Computed values

FeWCl6 (space group R3) by r²SCAN+U+rVV10 => magnetic moment 0.0 μ_B/atom
GaGeMn (space group #129) by r²SCAN+rVV10 => magnetic moment 0.0 μ_B/atom; vs experiment: net moment 0.553 μB/atom (at 4.2 K, from the saturation magnetisation)
BaRh2Zn3 (space group #63) by DFT-r2SCAN => magnetic moment 0.0 μ_B/atom
Pb3Pd2Y12 (space group #139) by DFT-r2SCAN => magnetic moment 0.0 μ_B/atom
Ni7Th2 (space group #166) by DFT-r2SCAN (remark: the magnetic order is undecided) => magnetic moment 0.1 μ_B/atom
C4I8O4Os3 (space group #12) by r²SCAN+D3 => magnetic moment 0.0 μ_B/atom
HfNPZn (space group #166) by DFT-r2SCAN => magnetic moment 0.0 μ_B/atom
Li9SiSn2 (space group #164) by DFT-r2SCAN => magnetic moment 0.0 μ_B/atom
CsCu3Te2 (space group #164) by r²SCAN+rVV10 => magnetic moment 0.0 μ_B/atom
BaBrI (space group #62) by DFT-HSE06 => magnetic moment 0.0 μ_B/atom
CeNa6O5 (space group #107) by r²SCAN+rVV10 => magnetic moment 0.0 μ_B/atom
Li7SnGe (space group Cmmm) by DFT-PBE => magnetic moment 0.0 μ_B/atom
AgTe4TlY (space group #129) by r²SCAN+rVV10 => magnetic moment 0.0 μ_B/atom
Sr3TcO6 (space group P21/c) by DFT-PBE => magnetic moment 0.1 μ_B/atom
FeH2O4Sc (space group #9) by r²SCAN+U => magnetic moment 0.0 μ_B/atom
orthorhombic FeO3Yb by r²SCAN+U (remark: the magnetic order is undecided) => magnetic moment 0.2 μ_B/atom; vs experiment: saturation moment per atom 0.009 μB (orthoferrite, in a saturating field, weak ferromagnetic moment of canted antiferromagnet)
Pd5Sr3Zn4 (space group #12) by DFT-r2SCAN => magnetic moment 0.0 μ_B/atom
C2FeN2Sr2 (space group #38) by DFT-r2SCAN => magnetic moment 0.0 μ_B/atom
Br6Hg2RbTl (space group #11) by r²SCAN+rVV10 => magnetic moment 0.0 μ_B/atom
Ba2FeNdO5 (space group #14) by r²SCAN+U (remark: 4f moments left out) => magnetic moment 0.0 μ_B/atom
ScSn4Tc (space group #140) by DFT-r2SCAN => magnetic moment 0.0 μ_B/atom
F6Na2NiPd (space group #146) by r²SCAN+U => magnetic moment 0.0 μ_B/atom
HoPtSi (space group #62) by DFT-PBE (remark: 4f moments left out) => magnetic moment 0.0 μ_B/atom
Cl6CoCrCs (space group #216) by r²SCAN+U => magnetic moment 0.7 μ_B/atom
Ba3Cl2Lu2O5 (space group #139) by DFT-HSE06 => magnetic moment 0.0 μ_B/atom
K2O2Pd (space group #71) by DFT-r2SCAN => magnetic moment 0.0 μ_B/atom
Li2NiO6Os (space group #146) by r²SCAN+rVV10 => magnetic moment 0.0 μ_B/atom
Li2Mg6N7Sr4 (space group #164) by r²SCAN+rVV10 => magnetic moment 0.0 μ_B/atom
CaRhSi3 (space group Cmmm) by DFT-r2SCAN => magnetic moment 0.0 μ_B/atom
KRu2Ge2 (space group I4/mmm) by DFT-r2SCAN => magnetic moment 0.0 μ_B/atom
As2BaCu2Fe (space group #63) by DFT-PBE => magnetic moment 0.0 μ_B/atom
AlCu2Ti (space group #139) by DFT-r2SCAN => magnetic moment 0.0 μ_B/atom